orthorhombic Ca₂Zn₅In in Cmcm, orthorhombic; DFT-r2SCAN; V/N: 20.5 A^3/atom
monoclinic VRuPt₃ in C2/m, monoclinic; DFT-r2SCAN; V/N: 14.4 A^3/atom
Sc6P3TeS2 in C2/m; DFT-r2SCAN; V/N: 19.6 A^3/atom
anyuiite (AuPb₂); DFT-r2SCAN; V/N: 26.2 A^3/atom [measured: volume 25.13 Å³/atom (diffraction)]
triclinic CrNbF₆ in P1̄, triclinic; r²SCAN+U; V/N: 14.4 A^3/atom [measured: CrNbF6 (I4/mmm): volume 16.22 Å³/atom (293 K, diffraction)]
monoclinic CuAsP in P2₁/c, monoclinic; DFT-r2SCAN; V/N: 17.8 A^3/atom
Rb2NaRuF6 in Fm-3m; DFT-r2SCAN; V/N: 15.4 A^3/atom
Fr2RaZn3F12 in R-3m; DFT-r2SCAN; V/N: 17.0 A^3/atom